[vdW-DF2] BrCl2K (space group R-3m, rhombohedral): K0 = 16 GPa
[PBEsol] Br2Cl4Rb2Se (space group I4/mmm, tetragonal): K0 = 13 GPa
[rVV10] HfZrTiS6 (space group P312): K0 = 41 GPa
[PBEsol] BaPt2Ga2 (space group I4/mmm): K0 = 92 GPa
[Stillinger-Weber (force field)] Hg4Se5Zn (space group I-4m2, tetragonal): K0 = 54 GPa
[PET-OMat-S (machine-learned potential)] AuCu2La3Mg3Zn3 (space group Imm2, orthorhombic): K0 = 58 GPa
[SevenNet-l3i5 (machine-learned potential)] In5Ni6Sn (space group R32, rhombohedral): K0 = 104 GPa
[MACE-MPA-0 (machine-learned potential)] AsCdCl6Tl (space group P312, trigonal): K0 = 15 GPa
[PBEsol] Mo3Ta2 (space group R-3m, rhombohedral): K0 = 254 GPa
[PET-OMAD-S (machine-learned potential)] As2SbSn (space group Cm, monoclinic): K0 = 52 GPa
[PBEsol] Al3Ga4N7 (space group R3m, rhombohedral): K0 = 194 GPa
[rVV10] GeS3Sb (space group R3m, rhombohedral): K0 = 41 GPa
[PBEsol] Mo2Nb4Ti3 (space group P-3m1, trigonal): K0 = 175 GPa
[PET-OMat-S (machine-learned potential)] CoPdSi2 (space group Pmc2_1, orthorhombic): K0 = 167 GPa
[PET-OMat-S (machine-learned potential)] F6ScV (space group Fm-3m, cubic): K0 = 96 GPa
[HSE06] Ge5Pt4Si3 (space group P-43m, cubic): K0 = 148 GPa
[PBEsol] InZn2Zr3 (space group P4/mmm, tetragonal): K0 = 108 GPa
[PET-OMAD-S (machine-learned potential)] MoRh (space group P4/mmm, tetragonal): K0 = 264 GPa
[HISS] Ga2InMg2Ru (space group C2/m, monoclinic): K0 = 94 GPa
[PET-MAD-S 1.6 (machine-learned potential)] InGaAl4N6 (space group P3m1): K0 = 186 GPa
[PET-OMAD-S (machine-learned potential)] α-MgO4S, external pressure of 5 GPa: K0 = 96 GPa; vs observed: MgO4S (Cmcm): bulk modulus 64.11 GPa (neutron powder diffraction to 6.4 GPa at room temperature)
[PBEsol] SrPt2Al (space group R-3m): K0 = 73 GPa
[PET-OMAD-S (machine-learned potential)] NbTa3 (space group Cmcm, orthorhombic): K0 = 168 GPa
[PET-OMAD-S (machine-learned potential)] N3NbTa2 (space group Cm, monoclinic): K0 = 310 GPa
[PET-OMAD-S (machine-learned potential)] AgCd2InS4 (space group Cm, monoclinic): K0 = 58 GPa
[r²SCAN] Rb4Sn3GeSb2Bi2 (space group Cm): K0 = 23 GPa
[rVV10] ClF3Pt2Te2 (space group P1, triclinic): K0 = 27 GPa
[PBEsol] BeS2Zn (space group P-4m2, tetragonal): K0 = 88 GPa
[PET-MAD-S 1.6+D3(BJ) (machine-learned potential)] Al4As4InSb (space group R3m, rhombohedral): K0 = 63 GPa
[PBEsol] AlGa3O8Zn2 (space group R-3m, rhombohedral): K0 = 190 GPa
[PET-OMAD-S (machine-learned potential)] H3IRb4 (space group Pm-3m, cubic): K0 = 14 GPa
[PET-OMat-S (machine-learned potential)] Al2CoRh3Ni2 (space group Fmmm): K0 = 190 GPa